Compound & Symmetry & Case & Theory & Mean atomic volume [Å³/atom] & measured \\
\hline
MoS$_{2}$Te$_{2}$W & P$\bar{6}$m2, hexagonal & - & rVV10 & 22.3 & - \\
AlAs$_{3}$Ga$_{3}$P & R3m, rhombohedral & -1% biaxial strain in the (0001) plane & GFN1-xTB (tight binding) & 22.7 & - \\
TiNb2TaC4 & P2/m & - & r²SCAN & 11.0 & - \\
zinc-blende gallium mononitride & F$\bar{4}$3m, cubic & at 2 GPa & SevenNet-0 (machine-learned potential) & 11.6 & GaN (P63mc) at ambient pressure: volume 11.52 Å³/atom (diffraction) \\
SbScSe$_{3}$ & Pnma, orthorhombic & - & LDA & 22.8 & - \\
simple cubic elemental tin & - & - & GGA-PBE & 30.0 & Sn (I41/amd): volume 27.06 Å³/atom (298 K, diffraction) \\
HgSSeZn & R3m, rhombohedral & at 1 GPa & Stillinger-Weber (force field) & 23.4 & - \\
N$_{3}$Ta$_{2}$V & P3, trigonal & - & r²SCAN & 10.8 & - \\
In$_{3}$SbSeTe$_{5}$ & Cm, monoclinic & - & PET-OMAD-S (machine-learned potential) & 29.3 & - \\
O$_{6}$SnTe$_{2}$ & Pa$\bar{3}$, cubic & - & GGA-PBE & 17.8 & - \\
Zn2SSe & P-4m2 & +1.5% biaxial strain in the (100) plane & GGA-PBEsol & 21.2 & - \\
chalcopyrite AISe & - & -1% biaxial strain in the (001) plane & GGA-PBEsol & 27.1 & unstrained AgInSe2 (I-42d): volume 27.27 Å³/atom (diffraction) \\